Computed values

Compound & Space group & System & Theory & Remark & Result & observed \\
\hline
triclinic GaB4As3PSb & P1, No. 1 & -2.4% uniaxial strain along [100], other dimensions held & GGA-PBEsol & - & theoretical min. direct gap 1.776 eV & - \\
orthorhombic CaAuCsTe2 & Cmme, No. 67 & - & r2SCAN+rVV10 & - & theoretical min. direct gap 2.000 eV & - \\
monoclinic Ga5P3As2 & C2, No. 5 & - & AM05 & - & theoretical min. direct gap 1.292 eV & GaP0.6As0.4 (alloy, F-43m): smallest direct gap = 2.16 eV (polycrystal, 1e+17 carriers per cm³, 300 K, electroreflectance) \\
InGa3P3Sb & R3m & - & HSE06 hybrid DFT & - & theoretical min. direct gap 0.332 eV; direction-averaged hole mass mh (harmonic mean) 0.171 m_0 & - \\
trigonal Ba2NH & P-3m1, No. 164 & - & HSE06 hybrid DFT & - & theoretical min. direct gap 2.377 eV & - \\
cubic TaTlF6 & Fm-3m, No. 225 & - & r2SCAN0 & - & theoretical min. direct gap 7.242 eV & - \\
tetragonal InCd2KSe4 & I-42m, No. 121 & +1% biaxial strain in the (001) plane & DSH & - & theoretical min. direct gap 1.890 eV & - \\
SiSn & P-6m2 & +1.6% biaxial strain in the (0001) plane, other dimensions held & B3PW91 & - & theoretical min. direct gap 0.858 eV; E_strained − E_unstrained 6.457 meV per atom; mean biaxial stress (tension positive) 2.436 GPa & - \\
rhombohedral RhRbTe2 & R3m, No. 160 & - & GGA-PBEsol & - & theoretical min. direct gap 0.660 eV & - \\
orthorhombic Ga3In2P2As3 & Imm2, No. 44 & +1% biaxial strain in the (001) plane & HSE06 hybrid DFT & - & theoretical min. direct gap 1.051 eV; E_strained − E_unstrained 1.648 meV per atom; mean biaxial stress (tension positive) 1.087 GPa & - \\
orthorhombic PdRb2S2 & Immm, No. 71 & -0.5% uniaxial strain along [100] & HSE06 hybrid DFT & - & theoretical min. direct gap 2.837 eV & - \\
tetragonal In2Sr3O6 & I4/mmm, No. 139 & on the lattice of Sr3Ga2O6 & HSE06 hybrid DFT & - & theoretical min. direct gap 4.243 eV & - \\
rhombohedral AlZnAsS & R3m, No. 160 & +3% biaxial strain in the (10-10) plane, other dimensions held & HSEsol & - & theoretical min. direct gap 1.764 eV & - \\
CaMgBiCl & R-3m & - & vdW-DF3-opt1 & - & theoretical min. direct gap 1.433 eV & - \\
trigonal Pb3MgS4 & P3m1, No. 156 & - & EV93 & - & theoretical min. direct gap 1.926 eV & - \\
tetragonal ZnLiRbS2 & I-4m2, No. 119 & - & HSE06 hybrid DFT & - & theoretical min. direct gap 3.733 eV & - \\
cubic YKFr2I6 & Fm-3m, No. 225 & on the lattice of Fr2KYBr6 & RS-DDH & - & theoretical min. direct gap 4.950 eV & - \\
monoclinic NbTaK2O6 & Cm, No. 8 & - & HSE06 hybrid DFT & - & theoretical min. direct gap 3.571 eV & - \\
Mg3CdO4 & Pmmm & +0.75% uniaxial strain along [100] & GGA-PBEsol & - & theoretical min. direct gap 2.669 eV & - \\
orthorhombic GaLaO3 & Pnma, No. 62 & +0.75% biaxial strain in the (001) plane & HISS & - & theoretical min. direct gap 6.469 eV & unstrained GaLaO3 (orthorhombic perovskite, Pnma): band gap = 4.4 eV \\
rhombohedral Sn2Pb3Se4Te & R3m, No. 160 & - & GGA-PBEsol & doubtful: the gap is so narrow that the bands may be crossed or inverted & theoretical min. direct gap 0.038 eV & - \\
Ba2GaO3Cl & P4/nmm & - & DFT-LDA & - & theoretical min. direct gap 2.083 eV & - \\
monoclinic NO2 & - & at 2 GPa & HSE06+D3 & - & theoretical min. direct gap 4.315 eV & - \\
SrGaAlTeSe3 & Aem2 & on the lattice of SrInAlTeSe3 & HISS & - & theoretical min. direct gap 2.575 eV & - \\
CsRbThSnS4 & P2/m & - & r2SCAN meta-GGA & - & theoretical min. direct gap 1.945 eV & - \\
monoclinic Bi6S2Se2Te5 & C2/m, No. 12 & - & HSE06+D3(BJ) & - & theoretical min. direct gap 1.004 eV & - \\
rhombohedral SnZnPb3Te5 & R3m, No. 160 & on the lattice of Pb3CdSnTe5 & HSE06 hybrid DFT & - & theoretical min. direct gap 0.740 eV & - \\
hexagonal ZnSnSe2 & P63mc, No. 186 & - & DFT-LDA & - & theoretical min. direct gap 0.801 eV & - \\
monoclinic Zn2Cd2SeTe3 & Cm, No. 8 & - & HSE06 hybrid DFT & - & theoretical min. direct gap 1.476 eV; direction-averaged hole mass mh (harmonic mean) 0.249 m_0 & - \\
tetragonal ZnMg2N2 & I4/mmm, No. 139 & -3.6% biaxial strain in the (100) plane, other dimensions held & r2SCAN0 & - & theoretical min. direct gap 2.079 eV & - \\
trigonal CdZnFr2I6 & P-3m1, No. 164 & - & DD-r2SCANH & - & theoretical min. direct gap 4.064 eV & - \\
cubic HgTe & F-43m, No. 216 & +3% uniaxial strain along [111] & MN15 & - & theoretical min. direct gap 0.911 eV & unstrained HgTe (F-43m): band gap = 0 eV (a semimetal, at an unstated temperature) \\